{"compound": "ordered Cu₃Ta₀.₅Nb₀.₅S₄", "space_group": "F4̄3m", "method": "HSE06", "theoretical band gap [eV]": 2.74}
{"compound": "CeB₂C₂", "space_group": "I4/mcm", "method": "r²SCAN", "formation energy [eV per atom]": -0.52}
{"compound": "Nb₂Ru₂Ba₃O₁₂", "space_group": "P4/mmm", "method": "r²SCAN", "volume [Å³ per atom]": 13.5}
{"compound": "CuRe₂Nb₃Ti₂", "space_group": "P4/mmm", "method": "r²SCAN", "bulk modulus [GPa]": 199}
{"compound": "MnO₂", "space_group": "Fd3̄m", "expt.": "MnO2 (rutile, P42/mnm): ordered moment 2.34 μB (for Mn, neutron scattering)", "method": "B3LYP", "largest atomic moment [μB]": 2.59, "magnetisation [T]": 0.00, "lead of parallel spins over the best other order [meV per magnetic atom]": -10}
{"compound": "BaPtSc2O5", "space_group": "P4/mbm", "method": "HSE06", "theoretical band gap [eV]": 3.85}
{"compound": "UCdBa₂O₆", "space_group": "Fm3̄m", "method": "r²SCAN", "theoretical least direct gap [eV]": 2.03}
{"compound": "CrW₃B₂", "space_group": "Fmm2", "method": "r²SCAN", "theoretical band gap [eV]": 0.00}
{"compound": "BiBaLi", "space_group": "P6₃/mmc", "method": "r²SCAN+rVV10", "density [g/cm³]": 5.92, "energy above competing phases [meV/atom]": -70, "cohesive energy [eV/atom]": 3.16}
{"compound": "Ga₂Th", "space_group": "I4₁/amd", "expt.": "volume 22.10 Å³/atom (diffraction)", "method": "r²SCAN", "volume [Å³ per atom]": 22.2}
{"compound": "AlAuLa", "space_group": "P6₃/mmc", "method": "r²SCAN", "magnetic moment [μB per atom]": 0.00}
{"compound": "Ti2MnSi2", "space_group": "C2/m", "method": "r²SCAN", "volume [Å³ per atom]": 14.4}
{"compound": "ScAlB₂O₆", "space_group": "R3̄", "method": "HSE06", "theoretical band gap [eV]": 6.44}
{"compound": "ScNbS2Br5", "space_group": "C2/m", "method": "HSE06", "theoretical band gap [eV]": 2.50}
{"compound": "KYbO2", "space_group": "P63/mmc", "expt.": "KYbO2 (α-NaFeO2 type, R-3m): density 6.54 g/cm³ (powder, directly measured, not X-ray density)", "method": "LDA", "density [g/cm³]": 6.99, "states at Fermi level [per eV per atom]": 1.46}
{"compound": "HgTl₂SiTe₄", "space_group": "I4̄2m", "method": "r²SCAN+rVV10", "bulk modulus [GPa]": 28}
{"compound": "Tl2CdF4", "space_group": "Pbam", "method": "r²SCAN", "density [g/cm³]": 7.58, "energy above competing phases [meV/atom]": 19, "cohesive energy [eV/atom]": 3.38}
{"compound": "Mn₂SrSbAs", "space_group": "I4mm", "method": "r²SCAN", "formation energy [eV per atom]": -0.78}
{"compound": "UMn₂SrO₆", "space_group": "Fm3̄m", "method": "r²SCAN+U", "volume [Å³ per atom]": 16.4}
{"compound": "CaYMoO4", "space_group": "Imma", "method": "r²SCAN+U", "density [g/cm³]": 4.68, "energy above competing phases [meV/atom]": 49}
{"compound": "TiB₂", "space_group": "R3̄m", "expt.": "TiB2 (P6/mmm): volume 8.55 Å³/atom (diffraction)", "method": "PBE", "volume [Å³ per atom]": 9.4}
{"compound": "HfGe₂O₆", "space_group": "P4₂/mnm", "method": "PBE", "magnetic moment [μB per atom]": 0.00}
{"compound": "Mg₆RbSe₆Br", "space_group": "Imm2", "method": "r²SCANh", "theoretical least direct gap [eV]": 3.90, "density [g/cm³]": 3.34}
{"compound": "Pb₃Li₈", "space_group": "R3̄m", "method": "r²SCAN", "magnetic moment [μB per atom]": 0.00}
{"compound": "FeNbI6", "space_group": "P1", "method": "r²SCAN+U+rVV10", "remark": "the magnetic order is undecided", "magnetic moment [μB per atom]": 0.38}
{"compound": "Cr₂CCl₂", "space_group": "P3̄m1", "method": "r²SCAN+U", "formation energy [eV per atom]": -0.62}
{"compound": "Ag3VO4", "space_group": "I-42m", "method": "HSE06", "theoretical band gap [eV]": 1.99}
{"compound": "V2SiO7", "space_group": "C2", "method": "PBE", "formation energy [eV per atom]": -2.40}
{"compound": "InPdCa", "space_group": "P6̄2m", "method": "r²SCAN", "formation energy [eV per atom]": -0.75}
{"compound": "Cs₂HgFeC₆N₆", "space_group": "Fm3̄m", "method": "r²SCAN+rVV10", "formation energy [eV per atom]": -0.04}
{"compound": "PdCsF₆", "space_group": "R3̄", "method": "r²SCAN", "volume [Å³ per atom]": 17.0}
{"compound": "ReErSi₃", "space_group": "P6₃/mmc", "method": "r²SCAN", "remark": "4f moments left out", "magnetic moment [μB per atom]": 0.00}